Simulation summary

InSbSe2 (P4/mmm) | PBEsol+D3(BJ) (remark: doubtful) | energy of formation -0.25 eV/atom
Zr2HfN3 (Immm), on the lattice of Zr2NbN3 | HISS | density of states within about 0.2 eV of the Fermi level 0.255 states/eV per atom
F2 Fe1 O2 Pb2 (I4/mmm) | PET-OMat-S (machine-learned potential) | elastic constant C44 23.16 GPa | Poisson's ratio (Hill average) 0.347 | longitudinal speed of sound in a polycrystal 4.026 km/s | transverse speed of sound in a polycrystal 1.947 km/s | elastic Debye temperature 257.5 K
ordered Sn₀.₁₂₅Si₀.₈₇₅ (Amm2), +2.25% uniaxial strain parallel to [001] | HSE06 | theoretical band gap 0.63 eV
Be1 Cd2 Te4 Zn1 (I4̄) | PBEsol | theoretical smallest direct gap 1.381 eV
Au1 P1 Sr2 (R3m) | MS2 | mean electron mass 0.41 m_e
Al2 Pd1 (P6̄2m) | LDA | volume 14.6 Å³/atom
Be2HgZnS4 (Cm) | r2SCAN | hole mass (harmonic mean over directions) 0.540 m_e
monoclinic WO3 (P21/c), -1% uniaxial strain along [100] | r2SCAN+rVV10 | volume 12.8 Å³/atom; vs expt.: unstrained WO3 (P21/c): volume = 13.24 Å³/atom (diffraction)
Al2 La1 Sc1 (P4/mmm) | r2SCAN | density of states within about 0.2 eV of the Fermi level 0.520 states/eV per atom | mean Fermi velocity 4.282 10⁵ m/s | Drude plasma energy (mean over directions) 3.825 eV | Drude plasma energy (in the basal plane) 4.005 eV | Drude plasma energy (along c) 3.436 eV | resistivity times mean free path, ρλ (mean over directions) 18.62 10⁻¹⁶ Ω m²
C1 Mo2 N2 Ti1 (P3m1) | mBEEF (remark: doubtful: it includes the strain energy of another functional's geometry) | energy of formation -0.60 eV/atom
O5 Sr4 Zn1 (I4/mmm) | MACE-MPA-0 (machine-learned potential) | elastic constant C44 54.04 GPa | Poisson's ratio (Hill average) 0.231 | longitudinal speed of sound in a polycrystal 5.543 km/s | transverse speed of sound in a polycrystal 3.280 km/s | elastic Debye temperature 426.0 K
Pd1 Pt1 Si1 (F4̄3m) | r2SCAN | volume 15.4 Å³/atom
O2 Si1 (Pna2₁) | r2SCAN+rVV10 | volume 14.0 Å³/atom; vs expt.: O2 Si1 (P3221): volume = 12.56 Å³/atom (diffraction)
Hf3 N6 Ti2 Zr1 (P6̄m2) | r2SCAN | energy of formation -1.82 eV/atom
Cs4SiGeS6 (Cm) | PBEsol (remark: doubtful) | mean electron mass 1.84 m_e
B2 Cu1 Ir2 Sc1 (Cmmm) | r2SCAN+D3(BJ)-ATM | energy of formation -0.48 eV/atom
As1 P1 Sr1 (Cmcm) | PBEsol | energy of formation -0.60 eV/atom
LaCo3Pd2 (Cmmm), -2% uniaxial strain along [010] | r2SCAN | longest distance from Co to its first shell of neighbours 2.657 Å | mean transverse strain 0.850 %
Cu1 In1 Y1 (I4mm) | HSE12s | theoretical band gap 0.00 eV
Mg1 Rh1 Sc2 (P4mm), under an applied pressure of 6 GPa | HISS (remark: without LO-TO splitting) | top optical phonon 334 cm-1
Hg4TeSe3 (Pm) | HSE06+D3(BJ) (remark: doubtful) | hole mass (harmonic mean over directions) 0.197 m_e
GaAl3N4 (P-43m), at 20 GPa | r2SCAN | theoretical band gap 4.08 eV; vs expt.: GaAl3N4 (alloy, P63mc): band gap = 5.2 eV (film, doped, 295 K, photoluminescence)
Ba1 Mn2 Sb2 (I4/mmm), +2% uniaxial strain parallel to [100] | HSE06 (remark: not the ground state; doubtful) | volume 30.0 Å³/atom